DFT results

CsLaLuF$_{7}$ [Amm2] by DD-r²SCANH => calculated energy band gap 11.49 eV
YPdZn [Cmcm] by HISS => calculated energy band gap 0.00 eV
CuAl$_{3}$ [P4/nmm] by HSE => calculated energy band gap 0.00 eV
4H-Cu [P6$_{3}$/mmc] by HSEsol => calculated energy band gap 0.00 eV [experiment: Cu (Fm-3m): band gap = 0 eV (a metal, no gap)]
ordered In$_{0.2}$Al$_{0.8}$P$_{0.8}$Sb$_{0.2}$ [R3m], +3% [11-20] uniaxial strain by HSE => calculated energy band gap 0.71 eV
Al2Se5 [I4/m], +1% uniaxial strain along [100] by evGW0@r²SCAN => calculated energy band gap 2.71 eV
anti-ThCr2Si2-type La$_{2}$BiO$_{2}$ by r²SCAN+D4 => calculated energy band gap 0.00 eV
La$_{2}$SeSHF [P-6m2], superlattice with 2/2 periodicity by GGA-PBEsol => calculated energy band gap 1.70 eV
2H-SiC [P63mc] by HSE03 => calculated energy band gap 2.96 eV [experiment: band gap = 3.2 eV (2H)]
InGaAlN3 [P3m1], -3% biaxial strain in the (11-20) plane by HSE => calculated energy band gap 2.07 eV
SrGeN2 [I-42d] by HSE => calculated energy band gap 3.95 eV
B$_{5}$PAsSb$_{3}$ [R3m], (10-10) in-plane biaxial strain of +0.75% by HSE => calculated energy band gap 1.03 eV
LaHSe$_{2}$ [P2$_{1}$/m] by HSE12s => calculated energy band gap 2.82 eV
TiCu$_{2}$Al$_{3}$ [P4/mmm] by HISS => calculated energy band gap 0.00 eV
Ca$_{4}$NPTe [Cmcm] by LDA => calculated energy band gap 0.47 eV
AlBN$_{2}$ [P-4m2], at 2.5 GPa by mBJ => calculated energy band gap 4.54 eV
TiHfNiAu [P4mm], on the lattice of TiTaNiAu by HSE => calculated energy band gap 0.00 eV
YInS$_{3}$ [Cmc2$_{1}$] by rVV10 => calculated energy band gap 1.56 eV
Au$_{3}$SnBi$_{2}$ [Fmmm] by r²SCAN-L => calculated energy band gap 0.00 eV
Ca$_{3}$Tl$_{3}$SeS$_{2}$Cl$_{3}$ [Cm], +2% [100] uniaxial strain by rVV10 => calculated energy band gap 2.36 eV
ordered Al$_{0.25}$Ga$_{0.75}$P$_{0.75}$Sb$_{0.25}$ [P3m1] by LAK => calculated energy band gap 0.39 eV
RuSi [P4/nmm], in the unit cell of PtSi by r²SCAN+SOC => calculated energy band gap 0.00 eV [experiment: unstrained RuSi (P213): band gap = 0.26 eV (electrical transport)]
ZrTiPd [I4mm] by LDA => calculated energy band gap 0.00 eV
Ta$_{3}$Mn$_{3}$Ir$_{3}$AlTl$_{2}$ [Imm2] by HSE => calculated energy band gap 0.97 eV
KRb2Cu3As2 [R-3m] by N12 => calculated energy band gap 1.47 eV
Mg$_{4}$Zn$_{3}$O$_{7}$ [I4/mmm] by r²SCAN => calculated energy band gap 2.53 eV
Na$_{2}$O [P-3m1] by PBE0 => calculated energy band gap 2.53 eV
ordered In$_{0.5}$Ga$_{0.5}$As$_{0.75}$Sb$_{0.25}$ [P3m1], (0001) in-plane biaxial strain of -1% by r²SCAN => calculated energy band gap 0.00 eV
NaInSnF$_{6}$ [P312] by QSGW => calculated energy band gap 7.10 eV
ScSbGa2O6 [Pcc2] by HSEsol+SOC => calculated energy band gap 3.37 eV
In$_{3}$Al$_{3}$NP$_{5}$ [P3m1], at 3 GPa by LDA => calculated energy band gap 0.00 eV
Ti$_{3}$Fe [Immm] by LDA => calculated energy band gap 0.00 eV